formula & space group & system & theory & remark & result & expt. \\
\hline
Ra2Zn4AsP3 & Amm2 & - & r2SCAN+rVV10 & - & calculated minimum direct energy gap 0.652 eV & - \\
PtS & P42/m & - & HSE06 & - & calculated minimum direct energy gap 1.380 eV & PtS (P42/mmc): band gap = 0.64 eV (thermal gap) \\
CaIrO3-type MgGeO3 & - & +1.5% uniaxial strain along [010] & r2SCAN50 & - & calculated minimum direct energy gap 8.269 eV & unstrained MgGeO3 (Pbca): optical gap = 5.68 eV (polycrystal, 295 K, diffuse reflectance) \\
AlSe & R3m & - & r2SCAN & - & calculated minimum direct energy gap 2.708 eV & - \\
GeSiO4 & Cmmm & +2% biaxial strain in the (001) plane & HSE06 & - & calculated minimum direct energy gap 4.982 eV & - \\
K2AcLaO4 & P2/m & - & HSE06 & - & calculated minimum direct energy gap 4.981 eV; hole effective mass (harmonic mean over directions) 1.241 m_0 & - \\
SnPb2O4 & P1 & +3% biaxial strain in the (001) plane & HSE06 & - & calculated minimum direct energy gap 2.827 eV & - \\
Ba2AlTaO6 & Fm-3m & - & HSE06 & - & calculated minimum direct energy gap 5.233 eV & - \\
In2GaP2Sb & I-4m2 & - & HSE06 & - & calculated minimum direct energy gap 0.777 eV & - \\
Ga4Te3Se & Pm & +1.5% shear strain between [100] and [010] & RS-DDH & - & calculated minimum direct energy gap 1.222 eV & - \\
GaAlN2 & R3m & -0.5% uniaxial strain along [11-20] & LDA & - & calculated minimum direct energy gap 2.837 eV & - \\
PbGeSi6 & R3m & - & HSE06 & - & calculated minimum direct energy gap 0.280 eV & - \\
SbI3Br2Cl6 & P-1 & - & r2SCAN+D4 & - & calculated minimum direct energy gap 1.372 eV & - \\
antifluorite Mg2C & - & +2.25% biaxial strain in the (110) plane, other dimensions held & AK13 & - & calculated minimum direct energy gap 1.621 eV & - \\
Hf2SnS2Se4 & P3m1 & -2% uniaxial strain along [11-20] & HSE06+D3(BJ) & - & calculated minimum direct energy gap 1.763 eV; strain energy Es 3.878 meV atom⁻¹; σ (uniaxial, tension positive) -2.735 GPa & - \\
AlB2N3 & P-4m2 & - & GLLB-SC & - & calculated minimum direct energy gap 5.301 eV & - \\
InGa2N3 & P3m1 & on the lattice of InAl2N3 & r2SCAN & - & calculated minimum direct energy gap 1.009 eV & - \\
Ge7S5SeTe & R3m & - & r2SCAN & - & calculated minimum direct energy gap 0.337 eV & - \\
Rb2CdBr4 & I4/mmm & on the lattice of Rb2CrBr4 & HSE06 & - & calculated minimum direct energy gap 4.013 eV & - \\
MgCd2S2Se & Imm2 & at 2 GPa & MN12-SX & - & calculated minimum direct energy gap 2.424 eV & - \\
RbK2LaBr6 & R3 & - & HSE06 & - & calculated minimum direct energy gap 5.884 eV & - \\
NaCa2PO & P4/mmm & - & mBEEF & - & calculated minimum direct energy gap 1.615 eV & - \\
Cu3AsS4 & P-43m & +2% uniaxial strain along [110], other dimensions held & HSE06 & doubtful & calculated minimum direct energy gap 0.815 eV & unstrained Cu3AsS4 (Pmn21): smallest direct gap = 1.44 eV (optical and photocurrent spectra) \\
SnMgSe2 & P6_3mc & +0.8% uniaxial strain along [1-100] & r2SCAN+rVV10 & - & calculated minimum direct energy gap 1.797 eV & - \\
Ga2AlB3N2P4 & Cm & +0.75% biaxial strain in the (001) plane & r2SCANh & - & calculated minimum direct energy gap 1.028 eV & - \\
CuGa2PSe2 & I-4m2 & - & r2SCAN & - & calculated minimum direct energy gap 0.564 eV & - \\
Cs2PbF6 & P-3m1 & at 6 GPa & PBE0 & - & calculated minimum direct energy gap 6.791 eV & - \\
BiSbSe3 & P2_1/m & - & HSE06 & - & calculated minimum direct energy gap 1.012 eV & - \\
Ag2SiTeO6 & R3 & - & DD-RSH-CAM+SOC & - & calculated minimum direct energy gap 4.007 eV & - \\
gamma-Si3N4 & Fd-3m & +0.8% uniaxial strain along [001] & r2SCAN & - & calculated minimum direct energy gap 3.966 eV & unstrained Si3N4 (cubic spinel, Fd-3m): band gap = 4.8 eV (powder, soft X-ray absorption and emission spectroscopy) \\
CsRbLa2O4 & P-6m2 & -1.5% biaxial strain in the (0001) plane & PBEsol & - & calculated minimum direct energy gap 3.062 eV & - \\
BaZnTe2O7 & Ama2 & -3% biaxial strain in the (001) plane, other dimensions held & HSE06 & - & calculated minimum direct energy gap 3.886 eV; strain energy Es 18.63 meV atom⁻¹; average in-plane stress (σxx + σyy)/2 (tensile > 0) -7.433 GPa & - \\